formula, space group, experiment, theory, result
Fe2P, P-62m, -, r²SCAN+D3, isotropic shear modulus 123 GPa; isotropic Young's modulus 314 GPa; isotropic Poisson's ratio 0.279; elastic constant C11 404 GPa; elastic constant C12 163 GPa; elastic constant C13 162 GPa
zincochromite (zinc chromite), -, -, PBE0, isotropic shear modulus 84.3 GPa; isotropic Young's modulus 222 GPa; isotropic Poisson's ratio 0.316; elastic constant C11 289 GPa; elastic constant C12 158 GPa; elastic constant C13 158 GPa
B1 potassium fluoride, -, "shear modulus 16.7 GPa (NaCl structure, polycrystal, 298 K, Voigt-Reuss-Hill average of single-crystal constants, from single-crystal elastic constants), Young's modulus 41 GPa, Poisson's ratio 0.28, C11 65.8 GPa (rock salt, single crystal), C12 15.2 GPa (cubic, single crystal, 295 K)", DFT (LDA), isotropic shear modulus 21.2 GPa; isotropic Young's modulus 54.7 GPa; isotropic Poisson's ratio 0.292; elastic constant C11 96.3 GPa; elastic constant C12 17.4 GPa; elastic constant C13 17.4 GPa
inverse spinel cobalt ferrite, "Imma, #74", "CoFe2O4 (Fd-3m): Poisson's ratio 0.307 (polycrystal, 95% dense, ultrasonic longitudinal and transverse speeds)", DFT-PBEsol, isotropic shear modulus 57.6 GPa; isotropic Young's modulus 156 GPa; isotropic Poisson's ratio 0.358
Ti3SiC2, P63/mmc, "shear modulus 139 GPa, Young's modulus 320 GPa, Poisson's ratio 0.2 (298 K)", rev-vdW-DF2, isotropic shear modulus 143 GPa; isotropic Young's modulus 343 GPa; isotropic Poisson's ratio 0.198; elastic constant C11 372 GPa; elastic constant C12 90.9 GPa; elastic constant C13 106 GPa
thenardite-type cadmium orthosilicate, -, -, BLYP, isotropic shear modulus 36.6 GPa; isotropic Young's modulus 97.8 GPa; isotropic Poisson's ratio 0.335; elastic constant C11 141 GPa; elastic constant C12 46.7 GPa; elastic constant C13 114 GPa
Au1 In2, "Fm3̄m, #225", -, LAK, isotropic shear modulus 18.3 GPa; isotropic Young's modulus 47.9 GPa; isotropic Poisson's ratio 0.307; elastic constant C11 61.0 GPa; elastic constant C12 31.5 GPa; elastic constant C13 31.5 GPa
C2 Mg1 Na2 O6, "R3̄, #148", -, RPBE, isotropic shear modulus 27.1 GPa; isotropic Young's modulus 68.3 GPa; isotropic Poisson's ratio 0.261; elastic constant C11 140 GPa; elastic constant C12 36.2 GPa; elastic constant C13 11.0 GPa
cadmium antimonide, "Pbca, #61", -, vdW-DF-cx, isotropic shear modulus 18.3 GPa; isotropic Young's modulus 48.5 GPa; isotropic Poisson's ratio 0.325; elastic constant C11 66.4 GPa; elastic constant C12 36.0 GPa; elastic constant C13 30.2 GPa
NaCl-type sodium iodide, -, "shear modulus 8.56 GPa (rock salt, single crystal, 298 K, Hill average of single-crystal constants, ultrasonic pulse), Young's modulus 21.85 GPa (NaCl structure, polycrystal, 298 K, Voigt-Reuss-Hill average of single-crystal constants, from single-crystal elastic constants), Poisson's ratio 0.28 (single crystal, 300 K, isotropic average of handbook single-crystal elastic constants), C11 30.3 GPa (NaCl type, single crystal, 298 K), C12 9.12 GPa (single crystal, 300 K)", SCAN, isotropic shear modulus 9.97 GPa; isotropic Young's modulus 25.0 GPa; isotropic Poisson's ratio 0.253; elastic constant C11 36.2 GPa; elastic constant C12 7.1 GPa; elastic constant C13 7.1 GPa
HoMnO3, P63cm, -, vdW-DF2, isotropic shear modulus 70.3 GPa; isotropic Young's modulus 182 GPa; isotropic Poisson's ratio 0.292; elastic constant C11 204 GPa; elastic constant C12 92.8 GPa; elastic constant C13 114 GPa
CuSiO₃·H₂O dioptase, -, -, optB88-vdW, isotropic shear modulus 39.1 GPa; isotropic Young's modulus 103 GPa; isotropic Poisson's ratio 0.314; elastic constant C11 147 GPa; elastic constant C12 69.8 GPa; elastic constant C13 58.8 GPa
spinel-type potassium tetracyanocadmate, -, -, DFT-PBEsol, isotropic shear modulus 3.43 GPa; isotropic Young's modulus 9.58 GPa; isotropic Poisson's ratio 0.399; elastic constant C11 21.6 GPa; elastic constant C12 12.9 GPa; elastic constant C13 12.9 GPa
wurtzite cadmium selenide, -, "shear modulus 15.3 GPa, Young's modulus 50 GPa, Poisson's ratio 0.37, C11 70.46 GPa (hexagonal, single crystal, 298 K), C12 45.16 GPa (hexagonal, single crystal, 298 K), C13 39.3 GPa (single crystal, 298 K)", DFT-PBEsol, isotropic shear modulus 15.0 GPa; isotropic Young's modulus 40.9 GPa; isotropic Poisson's ratio 0.368; elastic constant C11 72.8 GPa; elastic constant C12 44.3 GPa; elastic constant C13 37.4 GPa
orthorhombic OsB2, Pmmn, "Young's modulus 410 GPa (polycrystal, nanoindentation)", revTPSS, isotropic shear modulus 180 GPa; isotropic Young's modulus 459 GPa; isotropic Poisson's ratio 0.272; elastic constant C11 579 GPa; elastic constant C12 195 GPa; elastic constant C13 133 GPa
rutile MnF2, P42/mnm, "shear modulus 30.84 GPa (rutile, 298 K, Hill average from single-crystal elastic constants, resonance), Poisson's ratio 0.346 (rutile, 298 K, Hill average from single-crystal elastic constants, ultrasonic pulse), C11 103 GPa (rutile, single crystal, ultrasonic light diffraction), C12 79.5 GPa (rutile, single crystal, 300 K, ultrasonic velocity), C13 70.7 GPa (rutile, single crystal, 300 K, ultrasonic velocity)", r²SCAN+rVV10, isotropic shear modulus 26.3 GPa; isotropic Young's modulus 72.4 GPa; isotropic Poisson's ratio 0.377; elastic constant C11 105 GPa; elastic constant C12 92.7 GPa; elastic constant C13 82.2 GPa